{"formula": "AgSnF6", "sg": "P-1", "xc": "PW91", "density of states within about 0.2 eV of the Fermi level [states/eV per atom]": 0.605}
{"formula": "BaClBr", "sg": "P4/nmm", "xc": "PBE", "theoretical smallest direct gap [eV]": 4.405}
{"formula": "BN", "sg": "P-6m2", "case": "+0.75% shear strain between [1-100] and [0001]", "xc": "HSE03", "theoretical smallest direct gap [eV]": 5.571, "measured": "BN (hexagonal layered, P63/mmc): smallest direct gap 6.36 eV (film, 300 K, photocurrent excitation spectroscopy)"}
{"formula": "Ca2Ru2N3F3", "sg": "Fmm2", "case": "on the lattice of Sr2Ru2N3F3", "xc": "PBE", "mean distance to the nearest neighbour [Å]": 2.028, "mean distance from the Ca site to its 2 nearest neighbours [Å]": 2.282}
{"formula": "GeSb2S2Te2", "sg": "R3m", "xc": "HSE06", "theoretical smallest direct gap [eV]": 1.011}
{"formula": "filled skutterudite Ru₄CeP₁₂", "case": "at 6 GPa", "xc": "LDA", "volume [Å³/atom]": 14.4}
{"formula": "CrCdTe₂", "sg": "R3m", "xc": "r²SCAN", "density of states within about 0.2 eV of the Fermi level [states/eV per atom]": 0.472, "mean Fermi velocity [10⁵ m/s]": 3.673, "spin polarisation near the Fermi level [%]": 100, "largest spin moment on one atom [μB]": 3.910}
{"formula": "anatase-type ZrO2", "sg": "I41/amd", "case": "+3% uniaxial strain along [001]", "xc": "rigid-ion Morse (force field)", "energy relative to the unstrained cell [meV/atom]": 7.030, "uniaxial stress, positive in tension [GPa]": 5.265}
{"formula": "HfSSe", "case": "sheet", "xc": "PBE", "electron affinity [eV]": 5.01}
{"formula": "Ba3Zr2O7", "sg": "I4/mmm", "xc": "PBE", "remark": "doubtful: it includes the strain energy of another functional's geometry", "energy of formation [eV/atom]": -3.15}
{"formula": "Al₅Nb", "sg": "P6₃22", "case": "+1.6% [0001] uniaxial strain", "xc": "r²SCAN", "remark": "without LO-TO splitting", "top optical phonon [cm-1]": 360}
{"formula": "BiSbSe₃", "case": "freestanding sheet, isotropic in-plane strain of -1.2%", "xc": "SevenNet-l3i5+D3(BJ) (machine-learned potential)", "energy relative to the unstrained cell [meV/atom]": 1.776, "mean in-plane stress, positive in tension [N/m]": -0.842}
{"formula": "VYMg₂O₆", "sg": "Cc", "xc": "MACE-MPA-0 (machine-learned potential)", "volume [Å³/atom]": 12.9}
{"formula": "hexagonal close-packed nickel", "xc": "EAM (force field)", "shear modulus (Hill average) [GPa]": 73.35, "Young's modulus (Hill average) [GPa]": 190.3, "elastic constant C11 [GPa]": 301.1, "elastic constant C12 [GPa]": 137.3, "elastic constant C13 [GPa]": 77.01, "elastic constant C33 [GPa]": 246.7, "measured": "Ni (Fm-3m): shear modulus 78 GPa (approximate value), Young's modulus 218 GPa (mean of published measurements)"}
{"formula": "ordered GeSe₀.₅Te₀.₅", "sg": "Pmn2₁", "case": "+1.12% [001]/[010] shear strain", "xc": "r²SCAN", "theoretical band gap [eV]": 0.52}
{"formula": "ordered Sr₀.₅Ca₀.₅ZrO₃", "sg": "P4/mmm", "xc": "MACE-MPA-0 (machine-learned potential)", "elastic constant C11 [GPa]": 319.0, "elastic constant C12 [GPa]": 80.90, "elastic constant C13 [GPa]": 77.76, "elastic constant C33 [GPa]": 322.0, "elastic constant C44 [GPa]": -5.80}
{"formula": "ordered Ge₂.₅Si₀.₅C", "sg": "R3m", "xc": "PBEsol", "density of states within about 0.2 eV of the Fermi level [states/eV per atom]": 0.116}
{"formula": "La3NbO7", "sg": "Cmcm", "case": "+2% biaxial strain in the (001) plane", "xc": "PBE", "theoretical smallest direct gap [eV]": 3.134}
{"formula": "Sn₃MgO₄", "sg": "Amm2", "xc": "HSE06", "remark": "doubtful: the cells may differ in a second way, such as a distortion that only some of them made, so their differences needn't come from the stated change", "theoretical smallest direct gap [eV]": 1.212}
{"formula": "CuAg₃Co₂", "sg": "P2/m", "xc": "PBEsol", "density of states within about 0.2 eV of the Fermi level [states/eV per atom]": 0.919, "spin polarisation near the Fermi level [%]": -67.17, "largest spin moment on one atom [μB]": 1.720}
{"formula": "VNb₄C₂N₃", "sg": "P6̄m2", "xc": "PET-MAD-S 1.6 (machine-learned potential)", "bulk modulus [GPa]": 251}
{"formula": "Sb₆C₅O₅", "sg": "Cm", "xc": "LDA", "remark": "doubtful", "hole mass (harmonic mean over directions) [m_e]": 0.857}
{"formula": "Si₂GeO₆", "sg": "C2", "case": "(001) biaxial strain, ε = +2.4%", "xc": "B3LYP", "theoretical band gap [eV]": 6.95}
{"formula": "NaBaCeBiO6", "sg": "F-43m", "xc": "PBEsol", "volume [Å³/atom]": 15.8}
{"formula": "CuInSe₂ (copper indium selenide)", "sg": "P4̄m2", "case": "(001) biaxial strain, ε = -2%", "xc": "WC", "lowest optical phonon at the zone centre (negative if imaginary) [cm⁻¹]": 48.10}
{"formula": "HfCr₂CN₂", "sg": "I4/mmm", "case": "+2.25% [110]/[001] shear strain", "xc": "PBE", "remark": "not the ground state", "net moment [μB/atom]": 0.88}
{"formula": "TlSe-type thallium indium sulfide", "xc": "WC", "mean electron mass [m_e]": 0.37}
{"formula": "ThOS (thorium oxide sulfide)", "sg": "P4/nmm", "xc": "SevenNet-l3i5 (machine-learned potential)", "volume [Å³/atom]": 17.9, "measured": "volume 17.62 Å³/atom (100 K, diffraction)"}
{"formula": "NiPt₃GeSi₃", "sg": "Pm", "xc": "PET-OMat-S (machine-learned potential)", "volume [Å³/atom]": 14.9}
{"formula": "ordered Mg₀.₅Zn₀.₅O", "sg": "Pmma", "case": "(100) biaxial strain, ε = -2%", "xc": "MACE-MPA-0+D3(BJ) (machine-learned potential)", "energy relative to the unstrained cell [meV/atom]": 8.271, "mean in-plane stress, positive in tension [GPa]": -6.188}
{"formula": "MoW₂S₃Se₃", "case": "freestanding sheet, +2.4% in-plane uniaxial strain perpendicular to the shortest lattice vector", "xc": "PET-MAD-S 1.6 (machine-learned potential)", "energy relative to the unstrained cell [meV/atom]": 6.757, "uniaxial stress, positive in tension [N/m]": 2.849}
{"formula": "Ga₂CuInO₄", "sg": "P6̄m2", "xc": "PBE+U", "volume [Å³/atom]": 12.3}